Cd2HgSeTe2 [I-4m2, #119] by Stillinger-Weber (force field) → softest optical mode frequency at q = 0 (negative if unstable) 53.89 cm⁻¹
AlPb3 [Pm-3m, #221] by PET-OMAD-S (machine-learned potential) (remark: doubtful: the cell and its end members may not have kept one structure) → enthalpy of mixing ΔH_mix with respect to pure Fm-3m lead and Fm-3m aluminum 166.5 meV atom⁻¹
calcite-type cadmium carbonate by GGA-PBE → theoretical E_g^dir 3.859 eV
hexagonal delafossite copper scandium oxide by GGA-PBEsol → crystal density 4.658 g/cm^3, average nearest-neighbour interatomic distance 1.888 Å, lattice parameter a 3.199 Å, cell length c 11.30 Å, average distance from the Sc site to its 6 nearest neighbors 2.105 Å [measured: a = 3.218, c = 11.405 Å (250 K, diffraction)]
Ni3Y2S2 [R-3m, #166] by GGA-PBEsol (remark: doubtful) → DOS within ~0.2 eV of E_F 0.346 states/eV per atom
InAlN2 [R-3m] by GGA-PBEsol → crystal density 6.762 g/cm^3, average nearest-neighbour interatomic distance 2.139 Å, lattice parameter a 3.076 Å, cell length c 15.27 Å, average distance from the In site to its 6 nearest neighbors 2.288 Å
Ga2BAs2Sb [I-4m2, #119] by GGA-PBEsol → crystal density 5.527 g/cm^3, average nearest-neighbour interatomic distance 2.347 Å, lattice parameter a 3.870 Å, cell length c 16.93 Å, average distance from the B site to its 4 nearest neighbors 2.224 Å
YGa2 [P6/mmm], -2.25% biaxial strain in the (11-20) plane by GGA-PBEsol (remark: without LO-TO splitting) → highest phonon wavenumber at q = 0 (without LO–TO splitting) 287 cm⁻¹